First-principles data

In experiments on Rb2GeF6 (P-3m1), the volume is 15.61 Å³/atom (diffraction). When trigonal Rb2GeF6 is calculated with r2SCAN meta-GGA, the volume is 15.6 Å³ per atom. When OsSn7Zn8Cu8Ag8Se32 (I-4) is calculated with HSEsol, the density is 5.93 g/cm³ and the energy above competing phases is 50 meV/atom. When the (01-18) surface plane of iron rhodium silicide (FeRh4Si2) (R-3m) is calculated with r2SCAN meta-GGA, the surface energy is 2.00 J/m². We ran r²SCAN, for its lowest face on Ta3Sn (Pm-3n) and found that its surface energy is 2.04 J/m² and its work function is 4.01 eV. We ran r2SCAN meta-GGA on the W-Be compound W2Be (I4/mcm) and found that its density is 16.03 g/cm³, its energy above competing phases is 56 meV/atom, its cohesive energy is 6.69 eV/atom and its states at Fermi level is 0.30 per eV per atom. When the (110) surface plane of gallium vanadium oxide (Ga2V3O8) (Cmce) is calculated with r2SCAN meta-GGA, the work function is 4.95 eV. When Zn2LaPN4 (I-42m) is calculated with r2SCAN meta-GGA, the bulk modulus is 165 GPa. When the (221) surface plane of cubic Al3Ti is calculated with r²SCAN+rVV10, the surface energy is 1.56 J/m². We ran r2SCAN meta-GGA on L21 InZrAu2 and found that its density is 12.85 g/cm³, its energy above competing phases is 26 meV/atom, its cohesive energy is 4.24 eV/atom and its states at Fermi level is 0.31 per eV per atom. When the (11-2) surface plane of Ti-Ir compound TiIr4 (C2/m) is calculated with r2SCAN meta-GGA, the surface energy is 2.38 J/m². When Ti3IrN (Imma) is calculated with DFT (PBEsol), the net moment is 0.00 μB per atom. When the (110) surface of UPt2Zn4 (P42/mnm) is calculated with r2SCAN meta-GGA, the work function is 3.96 eV. We ran HSE06+D3 on LaSnO (P4/nmm) and found that its density is 6.82 g/cm³ and its energy above competing phases is -10 meV/atom. We ran r2SCAN meta-GGA on V5CAs3 (P63/mcm) (spin polarization neglected) and found that its volume is 12.7 Å³ per atom. We ran learned potential, on a structure that it relaxed and DFT didn't on the (101) surface plane of CuAu-I-type PdMn and found that its adsorption energy of H by a learned potential, on a structure that it relaxed and DFT didn't is -0.31 eV. When TiCaO3 (Pnma) is measured, the band gap is 3.5 eV (powder). We ran r²SCAN+U on orthorhombic TiCaO3 and found that its computed band gap is 3.00 eV. When Pd2BiSbS2 (P21) is calculated with r²SCAN+rVV10, the shear modulus is 36 GPa and the Young's modulus is 95 GPa. When the (011) surface of Ca20Ge9Si3O44 (P1) is calculated with r2SCAN meta-GGA, the surface energy is 0.87 J/m². When SrGa2Br6 (P42/m) is calculated with r2SCAN meta-GGA, the density is 3.17 g/cm³, the energy above competing phases is -30 meV/atom and the cohesive energy is 3.14 eV/atom. When ScSb15O24 (Pm) is calculated with HSE06 hybrid DFT, the computed least direct gap is 3.37 eV. When Lu7Y8CoO16(O2)8 (Cm) is calculated with r2SCAN meta-GGA, the computed band gap is 0.89 eV. We ran r²SCAN+rVV10 on the (130) surface plane of zirconium aluminum nitride (Zr4AlN2) (Cmcm) and found that its work function is 3.71 eV. We ran r2SCAN meta-GGA on lanthanum gallium phosphide (La2GaP) (Cmcm) and found that its energy of formation is -1.25 eV per atom. When sodium nickel oxide (Na2NiO3) (C2/m) is calculated with r2SCAN meta-GGA, the bulk modulus is 118 GPa. When tungsten indium boride (W5InB18) (P3m1) is calculated with r2SCAN meta-GGA, the density is 8.90 g/cm³, the energy above competing phases is 178 meV/atom, the cohesive energy is 6.49 eV/atom and the states at Fermi level is 0.13 per eV per atom. When the (010) surface plane of wurtz-kesterite ZnCu2SiS4 is calculated with r2SCAN meta-GGA, the surface energy is 0.37 J/m². Experimentally, Nb3Pt (Pm-3n) has a density of 11.5 g/cm³. We ran r2SCAN meta-GGA on the Nb-Pt compound Nb3Pt (Fm-3m) and found that its density is 11.49 g/cm³, its energy above competing phases is 179 meV/atom, its cohesive energy is 6.52 eV/atom and its states at Fermi level is 1.02 per eV per atom. When Hg2CdSeS2 (Cmc21) is calculated with HSE06 hybrid DFT, the computed least direct gap is 0.80 eV and the computed band gap with spin-orbit coupling is 0.76 eV. When Cd on Y's site in SrY2O4 (Pnma) is calculated with the study of a defect (r²SCAN, against HSE06's band edges, with one trapped carrier's self-interaction removed), the defect's formation energy in mid-gap, under the growth that favours it is -0.23 eV. When the (012) surface plane of barium tantalum oxide (BaTa6O16) (Amm2) (on: anion) is calculated with r2SCAN meta-GGA, the adsorption energy of H on an anion is -0.22 eV. When scandium tin oxide (Sc2SnO) (Pnma) is calculated with r2SCAN meta-GGA, the bulk modulus is 80 GPa. We ran r2SCAN meta-GGA on glaserite-type V2YRb3O8 and found that its energy of formation is -2.80 eV per atom.